First-principles data

crystal	symmetry	case	theory	remark	result	measured
tetragonal Mg2LaInSi	I4mm, tetragonal	(100) surface, 4.4 Å slab	AM05	doubtful: it includes the strain energy of another functional's geometry	surface energy σ 1.06 J m-2	-
monoclinic NaOsOCl4	C2/m, monoclinic	-	rev-vdW-DF2	doubtful	near-E_F spin polarization -23.18 %; highest spin magnetic moment among all atomic sites 0.399 μB	-
cubic perovskite BZO	-	-	vdW-DF3-opt2	-	calculated largest eigenvalue gap in the neighborhood of the Fermi level 3.186 eV; calculated ε(lowest unoccupied) − ε(highest occupied) 3.186 eV	band gap 5.1 eV (powder, UV-vis diffuse reflectance)
Ta2GaC	R3m	Zn substituting for Ga, 14.3% Zn	optPBE-vdW	-	average DOS within approximately ±0.4 eV of the Fermi level 0.332 states/eV per atom	-
rhombohedral Ca3Ag7Zn2	R-3m, rhombohedral	-	PBEsol	-	mean atomic volume 20.0 A^3/atom	-
monoclinic Fe9Al15O32	C2/m, monoclinic	Cl_O (site 11 of 12), 1 out of 32	r2SCAN	not the ground state	average DOS within approximately ±0.4 eV of the Fermi level 0.165 states/eV per atom; near-E_F spin polarization -100 %; total magnetic moment per cell 36 μB; highest spin magnetic moment among all atomic sites 3.615 μB	-
α-uranyl oxide	P-3m1, trigonal	(10-10) surface, 16.3 Å slab	PBEsol+U	doubtful: it includes the strain energy of another functional's geometry	surface energy σ 0.64 J m-2	-
trigonal platinum dibismuthide	P-3m1, trigonal	O_i[0], periodic cell with 27 atoms	r2SCAN	doubtful	average DOS within approximately ±0.4 eV of the Fermi level 0.534 states/eV per atom	-
monoclinic RbScCr2O8	C2/m, monoclinic	Va_Sc[0], periodic cell with 48 atoms	r2SCAN	doubtful: the cell, or its vacuum, may be too small for this result	mean radial shift ⟨Δr⟩ of the defect's first neighbours (negative if inward) 0.297 angstrom; maximum atomic displacement in the host lattice 1.235 angstrom	-
A15 niobium stannide	Pm-3n, cubic	Pd_Sn, 1 out of 8	rev-vdW-DF2	-	average DOS within approximately ±0.4 eV of the Fermi level 1.124 states/eV per atom	-
orthorhombic ordered Ga0.5Al0.5As	Imm2, orthorhombic	(100) surface, 3.7 Å slab	PBEsol	doubtful	average DOS within approximately ±0.2 eV of the Fermi level 0.353 states/eV per atom	-
tetragonal TiCoGe2	P4/nmm, tetragonal	(100) surface, 5.5 Å slab	r2SCAN	-	work function φ 4.38 eV	-